DFT results

| Compound | Space group | Method | Volume [A^3/atom] | measured |
|---|---|---|---|---|
| V3CrRh | #12 | r2SCAN | 13.1 | - |
| alpha-cesium tetraiodocadmate | - | r²SCAN+rVV10 | 47.4 | volume 48.66 Å³/atom (295 K, diffraction) |
| KAu(N3)4 | #15 | r2SCAN | 15.3 | - |
| CaNi6Zn6 | #71 | r2SCAN | 13.2 | - |
| MgFeSb6 | #12 | r²SCAN+rVV10 | 27.7 | - |
| K2Er4Cu4S9 | #12 | r2SCAN | 20.8 | - |
| Na5CuF8 | Cmmm | r2SCAN | 13.7 | - |
| Fr2NpO4 | #139 | r2SCAN | 21.4 | - |
| Sr8Pd2In | #12 | r2SCAN | 38.7 | - |
| Pt3Cu2 | #166 | r2SCAN | 14.0 | - |
| FrTl2Cl3 | #139 | r²SCAN+rVV10 | 36.4 | - |
| Ag7In2Ga2 | #12 | r2SCAN | 18.7 | - |
| Fe5Co3 | #5 | r2SCAN | 11.4 | - |
| SrPbZn2F8 | #82 | r2SCAN | 14.6 | - |
| YIr2Al2 | P4/nmm | r2SCAN | 17.8 | - |
| Ni3Cu | #65 | r2SCAN | 10.8 | - |
| K2AuInCl6 | #1 | r²SCAN+rVV10 | 27.6 | - |
| Ta5Mo4Ni | #123 | r2SCAN | 16.2 | - |
| NaTlMn2I8 | P-3 | r²SCAN+U+rVV10 | 39.3 | - |
| TiCoPtCu | Pmmm | r2SCAN | 13.0 | - |
| BiScS3 | P21/m | r²SCAN+rVV10 | 25.1 | - |
| AcFeHfO5 | #15 | r²SCAN+U | 14.6 | - |
| LiIn3Cl4 | #31 | r²SCAN+rVV10 | 26.3 | - |
| GaPTeSe3 | #1 | r²SCAN+rVV10 | 27.6 | - |